PW91 run on RbLuSe2 (R-3m), +4.5% shear strain between [11-20] and [1-100] finished: calculated smallest direct gap = 2.429 eV
HSE06 hybrid DFT run on Ca4GeN4 (P2_1/c) finished: calculated smallest direct gap = 2.461 eV
HSE06@PBE run on HfSi3O8 (Immm) finished: calculated smallest direct gap = 5.648 eV
PBE0 run on anatase TiO2 (I41/amd), +1.5% shear strain between [100] and [001] finished: calculated smallest direct gap = 4.729 eV [experimental value: unstrained TiO2 (anatase, I41/amd): smallest direct gap 3.5 eV]
HSE06 hybrid DFT run on Al2ScBN4 (Pm) finished: calculated smallest direct gap = 4.453 eV
DFT (PBE) run on Ag5PS4Cl2 (Amm2) finished: calculated smallest direct gap = 1.619 eV
GW (G0W0 from PBE) run on BaPbTiSnO6 (F-43m) finished: calculated smallest direct gap = 3.968 eV
HSE06 hybrid DFT run on CuCsO2 (Cmcm), +1.5% biaxial strain in the (001) plane finished: calculated smallest direct gap = 3.227 eV
GW (G0W0 from PBE) run on TiZnO2Cl2 (Pmm2) finished: calculated smallest direct gap = 4.475 eV
PBE0 run on ordered Cd0.5Hg0.5Te (P-4m2) finished: calculated smallest direct gap = 1.114 eV
DFT (PBE) run on NbTaK6O16 (C2), -2% biaxial strain in the (001) plane finished: calculated smallest direct gap = 3.054 eV
HSE06 hybrid DFT run on Ti2HfBa3O9 (P4/mmm) finished: calculated smallest direct gap = 3.256 eV
r2SCAN meta-GGA run on B3AlN2P2 (P3m1) finished: calculated smallest direct gap = 1.190 eV
HSE03 run on GaInSSe, 2D sheet, +1% uniaxial strain along a shortest lattice vector finished: calculated smallest direct gap = 1.973 eV
HSE06@PBE run on ordered PbS0.5Se0.5 (Amm2) finished: calculated smallest direct gap = 1.409 eV [experimental value: PbS0.5Se0.5 (alloy, Fm-3m): band gap 0.33 eV (300 K)]
DFT (PBE) run on GeSi5C6 (P3m1), -4.5% biaxial strain in the (0001) plane, other dimensions held finished: calculated smallest direct gap = 2.982 eV
PBE0@PBE run on vacancy-ordered double perovskite PtK2Br6 finished: calculated smallest direct gap = 2.806 eV
GW (G0W0 from PBE) run on low quartz (SiO2), at 1.5 GPa finished: calculated smallest direct gap = 9.420 eV [experimental value: SiO2 (P42/mnm) at ambient pressure: optical gap 8.75 eV (single crystal, 290 K, optical absorption threshold)]
HSE06 hybrid DFT run on CsHClF (Ima2) finished: calculated smallest direct gap = 6.634 eV
GW (G0W0 from PBE) run on AlIn2Sb3 (P3m1) finished: calculated smallest direct gap = 0.746 eV
HSE06@PBE run on BaSrPt2O6 (P-6m2) finished: calculated smallest direct gap = 3.636 eV
HSE06 hybrid DFT run on ordered Sn0.1875Si0.3125Ge0.5 (Cm), Cm order with 50% unlike pairs finished: calculated smallest direct gap = 0.633 eV
HSE06@PBE run on MgAl2ZrO6 (R32), at 6 GPa finished: calculated smallest direct gap = 5.692 eV
DFT (PBE) run on ZnLiPS4 (I-4) finished: calculated smallest direct gap = 3.017 eV